First-principles data

| formula | space group | system | method | remark | result | observed |
|---|---|---|---|---|---|---|
| WCo7Rh | Imm2, orthorhombic | - | r2SCAN meta-GGA | - | DOS within ~0.4 eV of E_F 0.977 states/eV per atom; spin polarization ratio near the Fermi energy -51.23 %; largest atomic spin magnetic moment 1.776 μ_B | - |
| SrPtZn | - | (10-10) thin film, approximately 12 Å thick, indexed in the ordered unit cell, with Ca on the outermost Sr sites | GGA-PBEsol | doubtful | DOS within ~0.2 eV of E_F 0.327 states/eV per atom | - |
| Sc3CoRh2Pt6 | C2/m, monoclinic | - | HSE06 hybrid DFT | - | theoretical energy gap 0.00 eV | - |
| Ca3Cu2Ga9 | Immm, orthorhombic | - | HISS | - | DOS within ~0.4 eV of E_F 0.180 states/eV per atom | - |
| Nb2VW | P4/mmm, tetragonal | neutral point defect Vac_Nb, 32-site supercell | r2SCAN meta-GGA | not the ground state; doubtful | average displacement of first-nearest-neighbor atoms away from the defect site -0.072 Å; maximum atomic displacement in the host lattice 0.095 Å | - |
| Cs2SnPbSe6 | P1, triclinic | - | HSEsol | doubtful | hole conductivity effective mass (directional harmonic mean) 1.707 m0 | - |
| titanium monoarsenide (0 0 1) | P2_13, cubic | 7.5 Å slab | r2SCAN+SOC | - | DOS within ~0.4 eV of E_F 0.850 states/eV per atom | - |
| ordered In0.25Ga0.375Al0.375P | Pm, monoclinic | point defect Ti_Al (site 2 of 3), on 1 of 6 sublattice sites | HSE06 hybrid DFT | doubtful | theoretical widest gap in the density of states around E_F 1.541 eV | - |
| Ti2Mo3 | R-3m | - | PET-OMat-S (machine-learned potential) | - | formation energy per atom -0.14 eV/atom | - |
| Ba2Au4In3Sb | P-4m2, tetragonal | - | HSE06 hybrid DFT | - | DOS within ~0.4 eV of E_F 0.450 states/eV per atom | - |
| ordered Mg0.5Cd0.25Zn0.25Te | Cm, monoclinic | neutral point defect Mg_Cd, 32-site supercell | HSE06@PBE | - | theoretical widest gap in the density of states around E_F 2.261 eV; theoretical HOMO-LUMO gap 2.261 eV | - |
| germanium(II) sulfide (11-20) | R3m, rhombohedral | 9.4 Å slab | GGA-PBEsol | - | ionization energy 4.69 eV | GeS (orthorhombic (GeS-type, Pnma)): ionisation energy = 5.7 eV (photoemission) |
| ZrHf2Se5S | Cm, monoclinic | - | SevenNet-0+D3(BJ) (machine-learned potential) | - | bulk modulus 33 GPa | - |
| MoVTe4 | P-3m1 | - | r2SCAN0 | - | theoretical widest gap in the density of states around E_F 1.230 eV; theoretical HOMO-LUMO gap 1.230 eV; largest atomic spin magnetic moment 1.699 μ_B | - |
| Cs2AuMnBr6 (1 0 0) | I4/mmm, tetragonal | 3.9 Å slab | HSE06 hybrid DFT | - | avg. NN distance r_NN 2.673 Å; slab thickness d between the centres of the outermost atoms 3.440 Å; min. internuclear distance 2.394 Å | - |
| PdAuNiSn2 | P3m1, trigonal | - | GGA-PBEsol | - | minimum optical phonon frequency ω_min at the Γ point (imaginary modes negative) 23.20 cm⁻¹ | - |
| PbAt2 | P6_3mc, hexagonal | nanosheet, N = 2 layers | rVV10 | - | cleavage energy E_cl 0.30 J m⁻² | - |
| Nb5Ru | P4/mmm, tetragonal | - | GGA-PBEsol | - | formation energy per atom -0.13 eV/atom | - |
| Ti8N3O | C2/m, monoclinic | point defect Se_N (site 1 of 2), on 1 of 9 sublattice sites | vdW-DF3-opt2 | - | DOS within ~0.4 eV of E_F 0.714 states/eV per atom | - |
| Zr6NO | P-31c, trigonal | neutral point defect V_N, pure-element reservoirs, 32-atom supercell | r2SCAN meta-GGA | - | formation energy E_f 4.14 eV | - |
| RbMgSb | P4/nmm, tetragonal | - | HSE06 hybrid DFT | - | electron band mass 0.28 m0 | - |
| Au5Cu (0 1 0) | Amm2, orthorhombic | 8.5 Å slab | BEEF-vdW | - | DOS within ~0.2 eV of E_F 0.330 states/eV per atom | - |
| tetragonal CsAgCl2 | - | - | r2SCAN meta-GGA | - | formation energy per atom -1.46 eV/atom | - |
| CsUZrTe5 | Pmma, orthorhombic | - | GGA-PBEsol | - | unit-cell edge length a 6.196 Å; b 8.295 Å; cell length c 10.30 Å | a = 6.31, b = 8.23, c = 10.54 Å (153 K, diffraction, on the paper's own axes) |